Formula & Symmetry & Case & Functional & Result & experiment \\
\hline
ordered CdSe$_{0.25}$S$_{0.75}$ & #115 & wavelength: 405, thickness: 500, diameter: 20, bias: 1.2, gap: HSE06, bands: semilocal & HSE06, with r²SCAN's spin-orbit correction & theoretical photodiode band gap 1.85 eV & - \\
AuCu3-type Sn$_{3}$La & - & - & r2SCAN & theoretical energy band gap 0.00 eV & band gap = 0 eV (a metal, no gap) \\
Ga$_{2}$InCa$_{2}$Si$_{3}$O$_{12}$F & #11 & - & r2SCAN & interband spacing to the next-higher band at the electron band edge 1.65 eV; minimum energy spacing between the highest and second-highest valence bands near the band edge 0.02 eV; smallest principal effective mass of holes 1.70 mₑ; effective hole mass m$_{h}$* along the direction of largest mass 26.45 mₑ; splitting between the spin-up and spin-down valence band maxima 0.00 eV; energy separation to the next band at the valence band maximum 0.20 eV & - \\
MgPaCSb & #129 & - & HSE06 & theoretical lowest direct bandgap 1.06 eV & - \\
gold tantalum telluride (Au$_{3}$TaTe$_{4}$) & #215 & temperature: 900, bands: hse06, carriers: electrons, doping: 19 & AMSET without the carriers' screening of phonons (r²SCAN's bands fitted to HSE06's, with spin-orbit coupling) & μ$_{e}$ (AMSET, 900 K) 4 cm²/(V s); AMSET-calculated n-type mobility at 900 K along the axis with the second-highest mobility 4 cm²/(V s); relative contribution of polar optical phonons to electron scattering in the pure crystal at 900 K 86 %; intrinsic electron–polar-phonon scattering rate at 900 K 120.0 per ps; μ$_{e}$ (n = 10¹⁹ cm⁻³, 900 K, AMSET) 3 cm²/(V s); electron conductivity σ$_{n}$ at 900 K (10¹⁹ electrons/cm³, AMSET) 4 S/cm & - \\
lead phosphide (PbP) & #107 & (103) surface plane & r2SCAN & surface formation energy 0.28 J m-2 & - \\
hafnium molybdenum oxide (Hf$_{5}$Mo$_{3}$O) & #123 & - & PBEsol & ΔE$_{f}$ -0.57 eV/atom & - \\
DyMg2Rh3 & P-3m1 & - & PBEsol & bulk elastic modulus 126 GPa & - \\